Computed values

According to r²SCAN, TiCrBN (Cmcm) has a total magnetic moment per atom of 0.00 μB per atom.
At the r²SCAN level, RuSe2 (P2_1/m) shows a ΔE_f of -0.41 eV per atom. Measurements on RuSe2 (Pa-3) find a formation enthalpy of -160 kJ/mol, or -0.56 eV per atom (at 298 K, from decomposition pressures).
According to r²SCAN, YMn2PdO6 (Immm) has an atomic volume of 10.4 Å³ per atom.
At the r²SCAN+U level, elpasolite-type K2LiFeF6 (Fm-3m) shows a crystal density of 3.32 g/cm3 and an energy relative to the most stable decomposition products of -25 meV per atom.
At the HSE06 level, YCuW2O8 (P-1) shows a calculated E_gap of 2.36 eV.
According to r²SCAN+rVV10, RbAgHfTe3 (P2_1/m) has a ΔE_f of -0.91 eV per atom.
According to r²SCANh, Ba2La2MgTi3O12 (R-3m) has a calculated direct band gap of 3.72 eV, a crystal density of 6.14 g/cm3 and an energy relative to the most stable decomposition products of 21 meV per atom.
At the PBEsol+DMFT at 600 K, paramagnetic level, SrPbMnO4 (C2/m) (double counting: following, kelvin: 600) shows a paramagnetic DFT+DMFT gap of 1.1 eV, a largest long-lived local moment along one axis in paramagnetic DMFT of 2.9 μ_B and a highest DMFT-calculated instantaneous local moment along the quantization axis of 3.12 μ_B.
At the r²SCAN+rVV10 level, BiMnO3 (P4mm) shows a total magnetic moment per atom of 0.80 μB per atom. Experimentally, BiMnO3 (phase not stated) has a saturation moment per atom of 0.72 μB (polycrystal, bulk).
At the r²SCAN level, CrIr3B (P6_3/mmc) shows a total magnetic moment per atom of 0.00 μB per atom.
At the r²SCAN+U level, MnVO4 (Imma) shows a largest atomic magnetic moment of 3.28 μ_B, a saturation magnetisation μ_0M_s of 0.00 T and a min(E_non-FM) − E_FM of -36 meV per magnetic atom.
According to r²SCAN+rVV10, BaFe2Cl8 (I-4) has a total magnetic moment per atom of 0.00 μB per atom.
According to HSE06, double perovskite Ca3WO6 has a calculated direct band gap of 4.91 eV.
At the r²SCAN+rVV10 level, RbP2N3S (P2_1) shows a bulk modulus B of 47 GPa.
At the PBEsol+DMFT at 600 K with a fixed double counting, paramagnetic level, YCo3 (R-3m) (double counting: fixed, kelvin: 600) shows a DMFT-calculated electronic gap of the paramagnet of 0.0 eV, a mass enhancement m*/m from DFT+DMFT of 1.9, a Sommerfeld coefficient γ per formula unit from DMFT of 30.1 mJ/(mol K²), a largest long-lived local moment along one axis in paramagnetic DMFT of 0.7 μ_B and a highest DMFT-calculated instantaneous local moment along the quantization axis of 1.57 μ_B.
According to r²SCAN+rVV10, K3BiBr6 (P21/c) has a calculated E_gap of 3.97 eV.